Calculated properties

1. GaAlPSb in R3m, Sn substituting for Al, 1 in 7: PBE (remark: doubtful: it includes the strain energy of another functional's geometry) substitutional energy 1.11 eV
2. ordered Si$_{0.5}$Ge$_{0.5}$ in Pmma, No. 51, neutral antisite silicon on the germanium sublattice, Ge-rich environment, 32 atoms per supercell: PBE (remark: doubtful: it includes the strain energy of another functional's geometry) E$_{form}$ -0.09 eV
3. 4H-germanium, (0001) surface, slab thickness 13.3 Å, H-passivated: PBE surface energy referenced to the bulk and molecular H$_2$ 0.279 J m⁻²
4. As4 Cd1 Ga4 S1 in R3m, No. 160, (11-20) surface, film thickness 8.0 Å: LDA valence band maximum below the vacuum level 5.24 eV
5. ZrTiSi2 in Pmn21, (010) surface, 6.7 Å film: SevenNet-l3i5 (machine-learned potential) surface energy 2.20 J m⁻²
6. ordered Sc$_{0.5}$In$_{0.5}$N in P4/mmm, No. 123, (110) surface, film thickness 4.6 Å: r2SCAN electron affinity 3.61 eV
7. Pt1 S3 Se1 Sn1, nanosheet: MACE-MPA-0 (machine-learned potential) ΔH$_f$ -0.37 eV/atom
8. ordered MoS$_{1.5}$Se$_{0.5}$ in Pmm2, No. 25: LDA calculated widest DOS gap near the Fermi level E$_F$ 0.706 eV, calculated occupied-unoccupied gap 0.706 eV [expt.: MoS1.5Se0.5 (alloy, P63/mmc): optical gap = 1.79 eV (1 layer, photoluminescence)]
9. Al3 As2 Sb1 in I-4m2, No. 119: PBEsol (remark: doubtful) static dielectric constant κ 12.4
10. Bi1 Sb2 Sc1 Se3 Te3, lead incorporated on the antimony sublattice (next to 2 Se and 4 Te) in a sheet, substituted fraction x = 1/4: PBE (remark: doubtful) electron work function 5.68 eV
11. InAlPAs in P3m1, (11-20) surface, 10.3 Å film: rev-vdW-DF2 electron affinity 4.16 eV
12. Al6 As5 P1 in Pm, No. 6: WC (remark: doubtful) CBM effective mass 0.38 m_0